compound; space group; case; theory; remark; result; experiment
orthorhombic Ge3O8Pb; #71; neutral vacant Ge site (Vac_Ge) (site 2 of 2), 24-atom cell, from the pure elements; SevenNet-l3i5 (machine-learned potential); -; defect formation energy 10.06 eV; -
FeB-type YNi; Pnma; (001) surface, 8.1 Å film; DFT-PBE; -; work function Φ 3.06 eV; -
monoclinic AlAs3Ga4PSb; #8; -; SevenNet-l3i5 (machine-learned potential); -; formation enthalpy -0.34 eV per atom; -
coloradoite (HgTe); -; -; revPBE+D3(BJ); -; theoretical bandgap 0.00 eV; band gap 0 eV (a semimetal, at an unstated temperature)
Ti3W2Si3; P63/mcm; -; DFT-PBE; -; volume 15.3 Å³/atom; -
B2 CdSr; -; -; DFT-PBEsol; -; "DOS near E_F (about ±0.2 eV) 0.682 states/eV per atom; average v_F 5.799 10⁵ m/s"; -
berndtite (S2Sn); #164; two-dimensional (2D) nanosheet, 2 layers; PBE+D3(BJ); -; EA 5.22 eV; S2Sn (P-3m1): electron affinity 4.24 eV
BiSbSe2Te; P2/m; sheet, 2 layers; HSE06@PBE; -; EA 4.55 eV; -
Sc2GaN3; Cmc21; -; DFT (LDA); -; volume 12.2 Å³/atom; -
Hf3SSe5; Cm; sheet, 1 layer; HSE06@PBE; -; theoretical smallest direct gap 1.597 eV; -
tetragonal AgCu; #129; -; DFT (r2SCAN); -; formation enthalpy 0.07 eV per atom; -
orthorhombic GeMoSi; #43; (010) face, 8.8 Å film; DFT-PBEsol; -; work function Φ 4.39 eV; -
monoclinic ordered Ga0.25Al0.75; #12; (010) face, 14.6 Å film; DFT-PBE; -; "mean nearest-neighbour (NN) spacing 2.813 Å; geometric slab thickness excluding atomic radii 13.06 Å; minimum distance between any two atoms 2.774 Å"; -
orthorhombic AgCo2Ir; #47; (110) face, 8.5 Å film; DFT-PBEsol; -; E_surf 1.90 J/m^2; -
MgZn3O4; I-42m; neutral Mg-on-Zn antisite (site 1 of 2), 32-atom cell; HSE06@PBE; -; "theoretical maximum bandgap in the neighbourhood of the Fermi energy 3.250 eV; theoretical HOMO-LUMO gap 3.250 eV"; Mg0.25Zn0.75O (alloy, wurtzite, P63mc): band gap 3.8 eV (film, 300 K, optical absorption)
cuprite (Cu2O); -; (111) face, 7.3 Å film; DFT-PBEsol; -; "mean nearest-neighbour (NN) spacing 1.830 Å; geometric slab thickness excluding atomic radii 6.173 Å; minimum distance between any two atoms 1.813 Å"; -
trigonal Ge3Si2Sn; #156; (11-20) face, 6.1 Å film, hydrogen-capped; DFT-PBEsol; -; "slab thickness between the outermost non-H nuclei 4.246 Å; minimum pair distance r_min (H atoms omitted) 2.343 Å"; -
trigonal GeSi2; #156; P incorporated on the Ge sublattice (P_Ge) (site 1 of 4), 1 in 12; PET-OMat-S (machine-learned potential); -; ΔE_sub 0.08 eV; -
hexagonal CaClF; #194; (11-20) face, 5.9 Å film; HSE06@PBE; -; ionization potential (IP) 7.95 eV; -
α-BeCl2; -; Te incorporated on the Cl sublattice (Te_Cl), 12.5% Te; r2SCAN+D3(BJ); -; "net μ_spin per cell 1 μ_B; max. atomic spin moment m_s 0.492 μ_B"; -
theta-Al2O3; C2/m; (100) surface, 11.6 Å film; DFT (LDA); doubtful: it includes the strain energy of another functional's geometry; E_surf 0.95 J/m^2; Al2O3 (phase not stated): mean surface energy 0.905 J/m² (face)
tetragonal CN2Nb2Ta; #107; (110) face, 8.8 Å film; MACE-MPA-0 (machine-learned potential); -; E_surf 1.33 J/m^2; -
trigonal Ge8SiSn3; #157; -; GFN1-xTB (tight binding); -; "Hill shear modulus 25.75 GPa; Young's modulus (Voigt–Reuss–Hill average) 68.34 GPa; maximum zone-centre vibrational frequency of the computational cell 288.7 cm⁻¹; energy relative to the composition-weighted average of SnGe3 and SnSi3 in their P3m1 forms -24.43 meV atom⁻¹; polycrystalline Poisson's ratio ν (Hill average) 0.327; Vickers hardness H_V from an empirical formula 3.889 GPa"; -
hexagonal NbSe2; #194; two-dimensional (2D) nanosheet, 1 layer; rVV10; -; DOS near E_F (about ±0.2 eV) 0.909 states/eV per atom; -
spinel Al2CdO4; -; -; AM05; -; formation enthalpy -2.42 eV per atom; formation enthalpy -2.838 eV/atom (298 K, Kubaschewski's thermochemical tables)
trigonal CGeSi2; #156; -; DFT-PBEsol; -; volume 15.0 Å³/atom; -
hexagonal CuGeLa; #194; (11-20) face, 8.6 Å film; DFT-PBE; -; work function Φ 3.12 eV; -
tetragonal Ba4O12RuSn2Ti; #139; -; MACE-MPA-0 (machine-learned potential); -; "Hill shear modulus 83.03 GPa; Young's modulus (Voigt–Reuss–Hill average) 208.3 GPa; maximum zone-centre vibrational frequency of the computational cell 718.7 cm⁻¹; energy relative to the composition-weighted average of Ba2SnTiO6 and Ba2SnRuO6 in their P4/mmm forms -12.99 meV atom⁻¹"; -
monoclinic HfO7SiY2; #8; (010) face, 13.8 Å film; HSE06@PBE; -; theoretical smallest direct gap 5.599 eV; -
Al5PAs3Sb; R3m; (11-20) surface, 8.1 Å film; DFT-PBEsol; -; E_surf 0.72 J/m^2; -
monoclinic MoS4Zr; #8; -; PBE+D3(BJ); -; DOS near E_F (about ±0.2 eV) 0.558 states/eV per atom; -
trigonal K2PPb2Sb; #156; (11-20) face, 6.7 Å film; DFT-PBE; -; "mean nearest-neighbour (NN) spacing 2.979 Å; geometric slab thickness excluding atomic radii 5.879 Å; minimum distance between any two atoms 2.620 Å"; -